Calculated properties

Compound	Space group	System	Functional	Remark	Result	experiment
AlCdAgTe3	Cm, no. 8	biaxially strained by +1.6% in the (001) plane	MS0	-	conduction-band effective mass 0.11 m0	-
Al4Cu2Ag	Cmmm, no. 65	-	MS0	-	atomic volume 15.1 Å³ per atom	-
NbIrSi	F-43m	-	r2SCAN	doubtful	mh* (harmonic average over directions) 0.672 m0	-
tin selenide (SnSe)	I4/m, no. 87	biaxially strained by -0.8% in the (001) plane	r2SCAN	-	atomic volume 33.7 Å³ per atom	unstrained SnSe (Fm-3m): volume = 27.27 Å³/atom (diffraction)
TiZnCu2S4	Pmn21, no. 31	-	BLYP	doubtful: it includes the strain energy of another functional's geometry	formation energy -0.90 eV atom⁻¹	-
MoZnF6	R-3, no. 148	-	PBEsol	-	ρ_calc 4.288 g/cm³; ⟨dNN⟩ 1.963 Å; unit cell dimension a 5.149 Å; c-axis lattice parameter 13.93 Å; mean distance d_avg of the 6 nearest atoms from the Zn site 2.022 Å	-
Cd2GeSiP4	I-4, no. 82	-	SCAN+rVV10	-	conduction-band effective mass 0.25 m0	-
IrCoGe2	P21, no. 4	-	MACE-MPA-0 (machine-learned potential)	-	compression modulus 124 GPa	-
Au2Te2Se	C2/m	-	HSE06	-	theoretical energy band gap 0.00 eV	-
tungsten dioxide (WO2)	Pbcn, no. 60	in the SnO2 lattice	SCAN+rVV10	-	spectral reflectance at 589 nm 43.47 %; real part of the complex refractive index at 589 nm 3.183; extinction coefficient k at 589 nm 2.242; real part of the complex refractive index at 193 nm 1.914; extinction coefficient k at 193 nm 1.067	-
NiAs-type aluminum arsenide	-	-1% uniaxial strain parallel to [0001]	GFN1-xTB (tight binding)	doubtful: it relaxed to a cell whose proportions differ from the given one's by over 8%	E_strain 0.401 meV per atom; applied uniaxial stress (σ > 0 for tension) -1.425 GPa	-
V2SnO6	P-31m	no spin	TM	-	density of states within about 0.4 eV of the Fermi energy 0.691 states/eV per atom	-
PdIrCa	Imma, no. 74	in the CaIrNi lattice	HISS	-	theoretical energy band gap 0.00 eV	-
ZnNa2Br4	Cmmm, no. 65	biaxially strained by +2% in the (001) plane	PBEsol	doubtful	mh* (harmonic average over directions) 1.103 m0	-
Sr6AgIn	I4/mmm	+0.75% uniaxial strain along [110]	PBEsol	-	atomic volume 41.2 Å³ per atom	-
TaHf3Se8	P-3m1, no. 164	-	rVV10	doubtful: it includes the strain energy of another functional's geometry	formation energy -1.11 eV atom⁻¹	-